cubic AsBrCl4 (P-43m) was studied in rev-vdW-DF2, where its ΔH_f equals -0.50 eV/atom.
Within PBE+U, rhombohedral Li2CoCrO4 (R-3m) is found to have a ΔH_f of -2.03 eV/atom.
Within r2SCAN+rVV10, tetragonal K4HfS4 (P-42_1c) is found to have a density ρ of 2.83 g/cm^3 and a cohesive energy per atom of 4.12 eV/atom.
cubic Mg2Hg2SF6 (Fd-3m) was studied in DFT (r2SCAN), where its magnetization M equals 0.00 μ_B/atom.
Within DFT (r2SCAN), Ni3GeTe2 (P63/mmc) is found to have a density ρ of 7.43 g/cm^3, a signed distance to the hull of all other phases (positive above) of -7 meV per atom, a cohesive energy per atom of 3.98 eV/atom and a total DOS at the Fermi energy of 0.54 per eV per atom. Measurements on it find a density of 7.89 g/cm³ (hexagonal, X-ray density).
Within DFT (r2SCAN), hexagonal YFePt2 (P6_3/mmc) is found to have a density ρ of 11.92 g/cm^3, a cohesive energy per atom of 5.86 eV/atom and a total DOS at the Fermi energy of 0.38 per eV per atom.
orthorhombic RbNi4S4 (Cmmm) was studied in r2SCAN+rVV10, where its density ρ equals 4.03 g/cm^3, its signed distance to the hull of all other phases (positive above) equals 90 meV per atom, its cohesive energy per atom equals 4.22 eV/atom and its total DOS at the Fermi energy equals 0.50 per eV per atom.
LaVOS2 (Pnma) (kelvin: 600) was studied in PBEsol+DMFT on the frontier bands at 600 K, paramagnetic, where its paramagnetic band gap from DMFT on the frontier bands equals 0.00 eV, its frontier-band DMFT long-time local moment equals 1.9 μB and its single-axis instantaneous local moment (frontier-band DMFT) equals 1.98 μB.
rhombohedral Li2Mg(CO3)2 (R-3) was studied in DFT (r2SCAN), where its calculated bandgap equals 5.27 eV.
Within r2SCAN+U, triclinic LiCuFe2F8 (P-1) is found to have a density ρ of 4.08 g/cm^3 and a signed distance to the hull of all other phases (positive above) of 19 meV per atom.
Within DFT (r2SCAN), Ni2NbGe (Fm-3m) is found to have a shear modulus of elasticity of 19 GPa and an elastic modulus (E) of 55 GPa.
hexagonal Fe5Sb4 (P6_3/mmc) was studied in DFT (r2SCAN), where its ΔH_f equals 0.13 eV/atom.
Within r2SCAN+U, Li5V3O8 (C2) (remark: the magnetic order is undecided) is found to have a magnetization M of 0.00 μ_B/atom.
Within DFT (PBE), rhombohedral ScCrN2 (R-3m) is found to have a volume of 9.9 Å3/atom.
tetragonal Ag2Fe3O2F7 (P4/mmm) was studied in r2SCAN+U, where its largest atom-resolved magnetic moment equals 3.92 μB, its net magnetization equals 0.00 T and its energy of the lowest non-ferromagnetic order relative to the ferromagnetic state equals -210.5 meV per magnetic atom.
Within DFT (r2SCAN), hexagonal TbAuIn (P6_3mc) is found to have a volume of 23.2 Å3/atom. In the lab, TbAuIn (P-62m) shows a volume of 22.49 Å³/atom (diffraction).